Task: estimate the r²SCAN result for Na2RuRh3B4 [C2].
Answer: mean atomic volume 14.1 Å3/atom

Q: What does r2SCAN+rVV10 give for CsLa2CuS4 [Cmcm]?
A: The mean atomic volume is 26.9 Å3/atom.

Task: estimate the r²SCAN result for Mn2FeCo3Si3 [Amm2].
Answer: mean atomic volume 11.8 Å3/atom

Task: estimate the r2SCAN+D4 result for ordered PBr0.5Cl3.5 [P2_1].
Answer: mean atomic volume 28.0 Å3/atom

Q: What does r2SCAN+rVV10 give for Pd2PtS6 [P21/c]?
A: The mean atomic volume is 19.2 Å3/atom.

Task: estimate the r2SCAN+U result for Cs2CoO3 [C2/m].
Answer: mean atomic volume 22.0 Å3/atom

Q: What does PBE give for KInSe2 [I4/mcm]?
A: The mean atomic volume is 30.0 Å3/atom.
When KInSe2 (C2/c) is measured, the volume is 31.17 Å³/atom (diffraction).

Q: What does PBE give for witherite (barium carbonate) [Pnma]?
A: The mean atomic volume is 16.3 Å3/atom.
As measured, BaCO3 (Pnma) has a volume of 15.22 Å³/atom (diffraction).

Task: estimate the r²SCAN result for NaVAs [P4/nmm].
Answer: mean atomic volume 19.3 Å3/atom

Q: What does PBE give for PbPtS [P2_13]?
A: The mean atomic volume is 21.0 Å3/atom.

Q: What does r²SCAN give for ZrFe2Co4P4 [Amm2]?
A: The mean atomic volume is 11.4 Å3/atom.

Task: estimate the HSE06+D3 result for HI (hydrogen iodide) [Cmc2_1].
Answer: mean atomic volume 28.1 Å3/atom
As measured, HI (C2/c) has a volume of 28.91 Å³/atom (diffraction).

Q: What does r²SCAN give for YBeScO4 [Pnma]?
A: The mean atomic volume is 11.6 Å3/atom.

Task: estimate the r2SCAN+rVV10 result for K5AuAs2 [P6_3/mmc].
Answer: mean atomic volume 33.5 Å3/atom
Experimentally, K5AuAs2 (P63/mmc) has a volume of 34.15 Å³/atom (diffraction).

Task: estimate the r²SCAN result for Tl2CdSnSe4 [I-42m].
Answer: mean atomic volume 28.9 Å3/atom

Q: What does r2SCAN+rVV10 give for Ac4C2Cl5 [Immm]?
A: The mean atomic volume is 26.9 Å3/atom.